{"compound": "intermetallic LaAl6", "space_group": "No. 221", "method": "DFT (r2SCAN)", "average volume per atom [Å^3/atom]": 31}
{"compound": "Pd (palladium)", "space_group": "No. 225", "method": "GFN1-xTB (tight binding)", "average volume per atom [Å^3/atom]": 16, "observed": "volume = 14.75 Å³/atom (diffraction)"}
{"compound": "mercury zinc sulfide (HgZn2S3)", "space_group": "No. 156", "method": "PET-OMAD-S (machine-learned potential)", "average volume per atom [Å^3/atom]": 21}
{"compound": "L12 yttrium trialuminide", "method": "PET-MAD-S 1.6 (machine-learned potential)", "average volume per atom [Å^3/atom]": 19}
{"compound": "C11b PdTi2", "system": "(001) in-plane biaxial strain of +0.75%", "method": "DFT-PBEsol", "average volume per atom [Å^3/atom]": 16, "observed": "unstrained PdTi2 (I4/mmm): volume = 16.00 Å³/atom (diffraction)"}
{"compound": "sodium aluminum silicide (NaAlSi)", "space_group": "No. 129", "system": "(001) in-plane biaxial strain of -1%", "method": "PBE+D3(BJ)", "average volume per atom [Å^3/atom]": 20, "observed": "unstrained NaAlSi (P4/nmm): volume = 21.03 Å³/atom (diffraction)"}
{"compound": "α-tantalum hemicarbide", "space_group": "No. 164", "system": "P = 6 GPa", "method": "DFT-PBE", "average volume per atom [Å^3/atom]": 14, "observed": "Ta2C (P-3m1) at ambient pressure: volume = 13.77 Å³/atom (293 K, diffraction)"}
{"compound": "H2CdO2", "space_group": "No. 164", "system": "(0001) in-plane biaxial strain of -2.4%", "method": "r2SCAN+D3(BJ)", "average volume per atom [Å^3/atom]": 9, "observed": "unstrained H2CdO2 (Cm): volume = 9.85 Å³/atom (diffraction)"}
{"compound": "MgCu2-type W2Zr", "method": "MACE-MPA-0 (machine-learned potential)", "average volume per atom [Å^3/atom]": 19, "observed": "volume = 18.40 Å³/atom (diffraction)"}
{"compound": "TiMo2Pt", "space_group": "P42/mmc", "method": "PET-MAD-S 1.6 (machine-learned potential)", "average volume per atom [Å^3/atom]": 16}
{"compound": "Mo3Ag", "space_group": "Pm-3n", "method": "DFT (LDA)", "average volume per atom [Å^3/atom]": 15}
{"compound": "hexagonal close-packed silver", "method": "PET-OMAD-S (machine-learned potential)", "average volume per atom [Å^3/atom]": 17, "observed": "volume = 17.81 Å³/atom (diffraction)"}
{"compound": "hcp Mg", "space_group": "P63/mmc", "method": "DFT (r2SCAN)", "average volume per atom [Å^3/atom]": 23, "observed": "volume = 23.79 Å³/atom (diffraction)"}
{"compound": "AlB2N2P", "space_group": "No. 156", "system": "(0001) in-plane biaxial strain of -2%", "method": "DFT (LDA)", "average volume per atom [Å^3/atom]": 9}
{"compound": "TiTa2NbC4", "space_group": "I-4m2", "method": "DFT (r2SCAN)", "average volume per atom [Å^3/atom]": 11}
{"compound": "6H-silicon carbide", "system": "uniaxial strain ε = -1.5% along [0001]", "method": "DFT (r2SCAN)", "average volume per atom [Å^3/atom]": 10, "observed": "unstrained SiC (6-layer polytype, P63mc): volume = 10.36 Å³/atom (diffraction)"}